DFT results

ScFeIrRh (F-43m) | PBEsol+DMFT | largest lasting moment of a d shell in the paramagnet: 2.929 μB | largest instantaneous moment of a d shell: 3.065 μB
perovskite CuRbF3 (I4/mcm) | WC (remark: doubtful: it includes the strain energy of another functional's geometry) | energy of formation: -2.1 eV per atom
In4AsSb3 (Pm) | DFT-r2SCAN | lattice constant a: 7.487 Å | lattice constant b: 4.549 Å | lattice constant c: 7.872 Å
AlIn3P4 (R-3m) | DFT-r2SCAN | density of states within about 0.2 eV of the Fermi level: 0.450 states/eV per atom
Au5Ni, (100)-oriented film, ~13 Å thick ({100} of the parent tetragonal lattice) | HSEsol+SOC | calculated band gap: 0.0 eV
Sn4Pb4Se2Te3S3 (Pm) | DFT-HSE06 | calculated band gap: 0.3 eV
V3C (Pmmn) | PET-OMat-S (machine-learned potential) | volume: 12 Å³ per atom
SnPdAg2F8 (P-1) | SevenNet-0 (machine-learned potential) (remark: doubtful: it relaxed to a cell whose proportions differ from the given one's by over 8%; without LO-TO splitting) | top optical phonon: 532 cm⁻¹
Ga2SSe2 (Imm2), substitutional As impurity at the Se site, substitution level 1/18 | DFT-r2SCAN | substitution energy: 1.8 eV
Ag3CuBa2O4 (C2/m) | DFT-r2SCAN | density: 6.684 g/cm³ | mean distance to the nearest neighbour: 2.097 Å | lattice constant a: 11.91 Å | lattice constant b: 5.928 Å | lattice constant c: 5.735 Å | β of the conventional cell: 117.1 °
NiCuAl3 (P3m1), Fe substituting for Ni, 25% Fe | DFT-PBEsol | density of states within about 0.4 eV of the Fermi level: 0.277 states/eV per atom
ThSi2-type YSi2 (I4_1/amd), (110) surface plane, 5.5-Å-thick slab | DFT-r2SCAN | mean distance to the nearest neighbour: 2.564 Å | distance between the film's outermost nuclei: 4.247 Å | shortest distance between two atoms: 2.337 Å
BiHgBaNa (F-43m), neutral Na vacancy defect, pure-element reservoirs, 32-atom supercell | DFT-HSE06 (remark: doubtful: it includes the strain energy of another functional's geometry) | defect formation energy: 1.7 eV
Ag2Te2Se (C2/m), (100) surface plane, 6.9-Å-thick slab | vdW-DF2 (remark: doubtful: it includes the strain energy of another functional's geometry) | surface energy: 0.4 J/m²
YHBr2 (R3m), neutral H vacancy defect, 28 atoms per supercell | SCAN+rVV10 | net spin moment of the cell: 1 μB | largest spin moment on one atom: 0.176 μB
MoNb2TaGe8 (Pm), neutral Ge vacancy defect (site 6 of 8), 24 atoms per supercell | DFT-PBEsol | density of states within about 0.4 eV of the Fermi level: 0.547 states/eV per atom
ZnSbI (Cmcm), free-standing 2D crystal, 1-layer | rVV10 | calculated band gap: 0.6 eV
RhRu (P-3m1), (0001) surface plane, 17.1-Å-thick slab | HISS | work function: 4.9 eV
Ru4TaHf3 (P4/mmm) | DFT-PBEsol | density of states within about 0.4 eV of the Fermi level: 0.602 states/eV per atom
ZnAuPdMg (F-43m), (110) surface plane, 13.3-Å-thick slab | DFT (LDA) | density of states within about 0.2 eV of the Fermi level: 0.402 states/eV per atom
TaNbMo2 (Cmm2), (010) surface, 9.2 Å film | HSE12 | density of states within about 0.2 eV of the Fermi level: 0.630 states/eV per atom
Sr2Ca2SiGe (Imma) | optPBE-vdW | calculated band gap: 0.4 eV
Ge4Sb4S5Te5 (Cm) | BEEF-vdW | calculated gap between filled and empty levels: 0.000 eV
MgB7 (C2/m), substitutional Be impurity at the Mg site (2-fold site), substitution level 1/8 | SCAN+rVV10 | calculated widest gap near the Fermi level: 1.417 eV | calculated gap between filled and empty levels: 1.417 eV [observed: undoped MgB7 (Imma): band gap 1.9 eV (single crystal, UV-vis spectroscopy)]
Al2GaIn3As6 (Pm), substitutional Zn impurity at the Al site (site 2 of 2), substitution level 1/4 | DFT-HSE06 | calculated widest gap near the Fermi level: 1.005 eV | calculated gap between filled and empty levels: 0.000 eV
TiTaNb (P3m1) | DFT-r2SCAN | density of states within about 0.4 eV of the Fermi level: 1.356 states/eV per atom
Co4ZnGa3 (P4/mmm) | DFT-r2SCAN | density of states within about 0.4 eV of the Fermi level: 0.437 states/eV per atom
AlRbC2O6 (R-3), neutral Rb vacancy defect, pure-element reservoirs, 40-atom supercell | DFT-r2SCAN | defect formation energy: 5.7 eV
Ti4WGe3 (C2/c), neutral Ge vacancy (next to 8 Ti and 2 W), 32-atom cell, from the pure elements | DFT-r2SCAN | defect formation energy: 3.9 eV
Ir3Ru (Pm-3m), (111) surface plane, 8.8-Å-thick slab | DFT-HSE06 | work function: 5.5 eV
Fe2P2O7 (C2/m) | DFT-HSE06 (remark: doubtful: the run may have ended in a false, metastable or unconverged electronic or spin state) | calculated band gap: 1.0 eV
fluorite-type CoSi2, substitutional Rh impurity at the Si site, substitution level 1/16 | vdW-DF3-opt2 | density of states within about 0.4 eV of the Fermi level: 0.368 states/eV per atom